Computed values

formula  symmetry  theory  average volume per atom [A^3/atom]  measured
Sc-Pd compound Sc3Pd5  Cmmm, #65  r2SCAN meta-GGA  16.8  -
LaGaSb2  P6/mmm  r2SCAN+rVV10  27.3  -
12R-Cs2NaFeF6  -  r2SCAN+U  17.2  volume 17.39 Å³/atom (diffraction)
Fe4GeAs3  Pm, #6  r2SCAN meta-GGA  14.0  -
sodium iron tantalum selenide (NaFeTaSe3)  P2_1/m, #11  r2SCAN meta-GGA  20.8  -
NH4MoO3(IO3)  Pna2_1, #33  r2SCAN+U  11.3  volume 11.24 Å³/atom (296 K, diffraction)
barium platinum antimonide (Ba3Pt4Sb4)  Immm, #71  r2SCAN+rVV10  27.0  -
lithium yttrium actinium selenide (Li3YAc2Se6)  C2/m, #12  r2SCAN+rVV10  25.0  -
cesium lanthanum copper phosphide (CsLaCu2P2)  P-3m1, #164  r2SCAN meta-GGA  23.4  -
Eu-Al compound EuAl  Pmmn, #59  r2SCAN meta-GGA  26.9  -
C10H13BrO4S  P-1, #2  r2SCAN+rVV10  9.7  -
GeI2  R-3m, #166  r2SCAN+rVV10  35.7  GeI2 (P-6m2): volume 32.94 Å³/atom (diffraction)
calcium samarium uranium phosphide (Ca3Sm2UP6)  C2/m, #12  r2SCAN meta-GGA  24.1  -
CsRbGeS3  C2/m, #12  r2SCAN+rVV10  31.6  -
calcium silver germanide (CaAg4Ge2)  Cmmm, #65  r2SCAN meta-GGA  19.5  -
C14H11F6N2OP  P-1, #2  r2SCAN+rVV10  9.9  -